ScInSi2O7 (space group C2), neutral Si vacancy, 33-atom cell, from the pure elements; PET-OMat-S+D3(BJ) (machine-learned potential); formation enthalpy: 15.0 eV
ScAgGe (space group P-62m); DFT-PBEsol; lattice parameter a: 6.813 angstrom; lattice parameter c: 3.997 angstrom [measured: a = 6.865 Å (Guinier powder X-ray diffraction)]
Li$_2$NbBiO$_6$ (space group R3), Hf on the Bi site (Hf$_{Bi}$), 1 in every 4 substituted; DFT-PBEsol; lattice parameter a: 5.330 angstrom; lattice parameter c: 14.24 angstrom; avg. dopant–NN distance (6 neighbors): 2.076 angstrom; ΔV/V (per-atom volumes): -0.960 %
Si$_5$C$_3$Ge$_2$ (space group C2); DFT-PBEsol; average volume per atom: 14 Å³/atom